Computed values

[r2SCAN+D4] WAsOF7 (P21/m): energy above the lowest-energy combination of other phases = 16 meV per atom
[r2SCAN+rVV10] Cu(OH)F (P2_1/c): crystal density = 4.29 g/cc, energy above the lowest-energy combination of other phases = -11 meV per atom, cohesive energy of the solid = 3.88 eV/atom
[r²SCAN] CuBS2 (P2_1/c): crystal density = 3.88 g/cc, energy above the lowest-energy combination of other phases = 126 meV per atom, cohesive energy of the solid = 4.30 eV/atom
[r²SCAN] SrMg2Pt3 (P6/mmm): formation enthalpy = -0.8 eV/atom
[r2SCAN+D3] ZrI2 (C2/m): largest atom-resolved magnetic moment = 0.56 μ_B, spontaneous magnetization = 0.00 T, energy change from FM to the most stable non-FM ordering = -70 meV per magnetic atom
[r²SCAN] CsLiMg2Bi2 (P-3m1): magnetic moment = 0.0 μ_B/atom
[r²SCAN] BaMnRuH6 (Fdd2): largest atom-resolved magnetic moment = 3.60 μ_B, spontaneous magnetization = 0.00 T, energy change from FM to the most stable non-FM ordering = -27 meV per magnetic atom
[r2SCAN+rVV10] chalcopyrite CdGeP2 (I-42d): V/N = 22 A^3/atom; vs measured: volume = 22.15 Å³/atom (diffraction)
[r²SCAN] Mn4B (I4/mcm): formation enthalpy = -0.1 eV/atom
[r2SCAN+U] α-NaFeO2 (R-3m): largest atom-resolved magnetic moment = 4.03 μ_B, spontaneous magnetization = 0.00 T, energy change from FM to the most stable non-FM ordering = -1 meV per magnetic atom; vs measured: saturation moment per atom = 1.25 μB (in a saturating field, pulsed-field magnetization to 25 T); NaFeO2 (β, Pna21): ordered moment = 4.2 μB (for Fe, 290 K)
[r²SCAN] La4Mg3FeNi16 (P-43m): theoretical electronic band gap = 0.0 eV
[r²SCAN] CaSn2P2 (R-3m): magnetic moment = 0.0 μ_B/atom
[r2SCAN+U+rVV10] Al2VO3(OH)3 (Pnma): crystal density = 3.64 g/cc, energy above the lowest-energy combination of other phases = 11 meV per atom
[GGA-PBE] KZn4Sb3 (P-6m2): crystal density = 4.99 g/cc, energy above the lowest-energy combination of other phases = 12 meV per atom, cohesive energy of the solid = 1.83 eV/atom, D(EF) = 0.06 per eV per atom
[GGA-PBE] LiLaEuTe3 (Cmcm): V/N = 33 A^3/atom
[r²SCAN] SrCu2PdO4 (P4/mmm): crystal density = 5.88 g/cc, cohesive energy of the solid = 4.35 eV/atom, D(EF) = 0.189 per eV per atom
[GGA-PBE] HfCr2 (Fd-3m): elastic shear modulus = 69.5 GPa, Young's modulus = 186 GPa
[r²SCAN] MgCuAlH6 (P4_2nm): formation enthalpy = 0.0 eV/atom
[r2SCAN+rVV10] CuAl4P3S2 (I-4m2): magnetic moment = 0.0 μ_B/atom
[r²SCAN] CaReO3 (Pnma): formation enthalpy = -2.3 eV/atom
[G0W0 with the Wannier-Mott model (from r2SCAN)] NaBaP (P-62m): lowest direct excitonic transition energy from G₀W₀ and the Bethe–Salpeter equation = 1.78 eV
[HSE] Rb2PtI2Br4 (I4/mmm): theoretical electronic band gap = 1.4 eV
[HSE] LaTaO4 (P2/c): theoretical minimum direct energy gap = 5.83 eV
[r²SCAN] UPdAs (P-3m1) (remark: the crystal is unstable): energy released on reaction with ice = 2.28 eV per molecule
[r²SCAN] Ta3MoC4 (Pm-3m): V/N = 11 A^3/atom
[r²SCAN] NaTcF6 (R-3): elastic shear modulus = 8 GPa, Young's modulus = 19 GPa
[HSEsol] LaAcSe2I2 (R-3m): theoretical minimum direct energy gap = 3.68 eV, crystal density = 5.49 g/cc, energy above the lowest-energy combination of other phases = 48 meV per atom
[HSE] Na2AgHgF7 (Imma): formation enthalpy = -1.8 eV/atom
[HSEsol] CsAgCl3 (I4/mmm): V/N = 28 A^3/atom; vs measured: volume = 28.23 Å³/atom (diffraction)
[r²SCAN] Hf4ZrTi (P-6m2): crystal density = 11.00 g/cc, energy above the lowest-energy combination of other phases = 30 meV per atom, cohesive energy of the solid = 5.95 eV/atom, D(EF) = 0.67 per eV per atom
[GGA-PBE] CsRbPt (Pnma): crystal density = 5.72 g/cc, energy above the lowest-energy combination of other phases = 24 meV per atom, cohesive energy of the solid = 2.35 eV/atom
[r²SCAN] V5Al2B4 (Immm): V/N = 11 A^3/atom